Computed values

In$_3$AlAs$_3$Sb [R3m] by AM05 -> heat of formation -0.18 eV/atom
CdInAlSe$_3$Te [P1], +2.4% [100] uniaxial strain by DFT-HSE06 -> calculated band gap 2.14 eV
elemental rhodium (Rh) [R-3m] by vdW-DF3-opt1 -> volume per atom 13.7 Å^3/atom [lab value: Rh (Fm-3m): volume 13.75 Å³/atom (diffraction)]
Rb$_2$MgH$_4$ [I4/mmm] by DD-RSH-CAM -> calculated lowest direct bandgap 6.060 eV
α-tungsten diphosphide, -3% isotropic strain within the (100) plane by DFT-PBEsol -> lowest zone-center optical phonon frequency (negative if imaginary) 136.2 cm^-1
La$_2$B$_2$O$_4$SeS [Cm] by DFT-PBEsol -> lowest zone-center optical phonon frequency (negative if imaginary) 51.17 cm^-1, mean clamped-ion dielectric constant 4.001, mean long-wavelength refractive index 2.000
Sn$_2$Au$_4$SbBi [I4/mmm] by DFT-HSE06 (remark: doubtful: it includes the strain energy of another functional's geometry) -> heat of formation -0.01 eV/atom
tetragonal barium tungsten oxide, pressurized to 6 GPa by DFT-r2SCAN -> volume per atom 15.5 Å^3/atom
SrSn$_2$Bi [P4/mmm] by DFT-r2SCAN -> lowest zone-center optical phonon frequency (negative if imaginary) -42.73 cm^-1
marcasite-type ruthenium dinitride, +1.5% [001] uniaxial strain by r2SCAN-L -> strain energy 2.051 meV atom⁻¹, σ (uniaxial, tension positive) 5.151 GPa
Mg$_4$NbS$_4$O [Cm] by DFT-r2SCAN -> average DOS within approximately ±0.4 eV of the Fermi level 0.433 states/eV per atom, highest Γ-point phonon frequency of the simulation cell 406.5 cm^-1
Al$_2$Se$_5$ [C2/m] by r2SCAN+D3(BJ) -> volume per atom 24.9 Å^3/atom
SrCaAuBi [F-43m] by DFT-PBEsol -> VRH Poisson's ratio 0.288, isotropic aggregate V$_P$ 3.055 km s⁻¹, transverse wave speed c$_T$ in a polycrystalline solid 1.667 km s⁻¹, Debye temperature from elastic constants 181.7 K
LaLu$_2$Ga$_2$ [Fmmm] by DFT-r2SCAN -> volume per atom 26.1 Å^3/atom
Ti$_3$Fe$_6$InGa$_2$ [Immm] by PET-OMat-S (machine-learned potential) -> Voigt–Reuss–Hill shear modulus 84.01 GPa, polycrystalline Young's modulus (Hill) 212.3 GPa, highest Γ-point phonon frequency of the simulation cell 276.5 cm^-1, ΔH$_{mix}$ relative to TiFe$_2$In (Fm-3m) and TiFe$_2$Ga (Fm-3m) 11.56 meV atom⁻¹, VRH Poisson's ratio 0.264, isotropic aggregate V$_P$ 5.780 km s⁻¹
Y$_2$PSb [P4/mmm] by DFT-HSE06 -> heat of formation -1.52 eV/atom
ZrAgAl [P-6m2], +0.75% uniaxial strain along [0001] by BLYP -> average DOS within approximately ±0.2 eV of the Fermi level 0.734 states/eV per atom, mean Fermi velocity ⟨v$_F$⟩ 3.337 10⁵ m/s, strain energy 0.249 meV atom⁻¹, σ (uniaxial, tension positive) 0.583 GPa
Mg$_3$Nb$_2$O$_8$ [C2/m], -1.5% [001] uniaxial strain by DFT-PBEsol -> strain energy 1.166 meV atom⁻¹, σ (uniaxial, tension positive) -2.115 GPa
YPdP [P6$_3$/mmc] by DFT-HSE06 -> bulk modulus B 122 GPa
Mg6SSe2Te3 [Pm], +2.4% biaxial strain in the (100) plane, other dimensions held by DFT-PBEsol (remark: without LO-TO splitting) -> highest-frequency Γ mode without LO–TO splitting 305 cm^-1
RbHgBiBr$_3$Cl$_3$ [P1] by PBEsol+D3(BJ) -> calculated band gap 2.64 eV
PtLi2Cu4 [I4/mmm], on the lattice of PtAu2Cu4 by DFT-HSE06 -> average DOS within approximately ±0.2 eV of the Fermi level 0.258 states/eV per atom
Cu3Ni [Pmm2] by DFT (LDA) -> average DOS within approximately ±0.2 eV of the Fermi level 0.523 states/eV per atom, mean Fermi velocity ⟨v$_F$⟩ 4.599 10⁵ m/s
CsScS$_2$ [P6$_3$/mmc], uniaxially strained by -4.5% along [1-100], zero transverse strain by TPSS -> calculated lowest direct bandgap 2.510 eV